Calculations on β-GaS (P63/mmc) (+0.75% uniaxial strain along [11-20]) with r2SCAN+D3(BJ) yield a calculated E_gap of 1.87 eV. As measured, unstrained GaS (P63/mmc) has a band gap of 2.55 eV (derivative of transmittance and reflectance spectra).
With r2SCAN-L, we obtain for Ni2In (Cmcm) (+3% uniaxial strain along [100]) a calculated E_gap of 0.00 eV.
Calculations on MoCoPt2 (P4/mmm) with WC yield a calculated E_gap of 0.00 eV.
Calculations on Hf2TaTiCr8 intermetallic (P-4m2) with HSE yield a calculated E_gap of 0.00 eV.
Calculations on Li5PO (P4/mmm) with PBEsol+D3(BJ) yield a calculated E_gap of 0.30 eV.
With MS-B86bl, we obtain for MnPd2Li intermetallic (Fm-3m) a calculated E_gap of 0.00 eV.
Calculations on Ca2CrO3I (P4/nmm) with LDA+U yield a calculated E_gap of 1.61 eV.
With GGA-PBEsol, we obtain for VNbGe2 (vanadium niobium germanide) (P-6m2) (at 5 GPa) a calculated E_gap of 0.00 eV.
With HSE, we obtain for M'-LuTaO4 (P2/c) (-1.5% biaxial strain in the (010) plane) a calculated E_gap of 5.71 eV.
With LDA, we obtain for La2CoAlO6 (lanthanum cobalt aluminum oxide) (R-3) a calculated E_gap of 0.68 eV.
With HSEsol, we obtain for Fe3PtNi2 (Pmma) a calculated E_gap of 0.00 eV.
With mBEEF, we obtain for Cu2CrSe4 (copper chromium selenide) (Ama2) a calculated E_gap of 0.00 eV.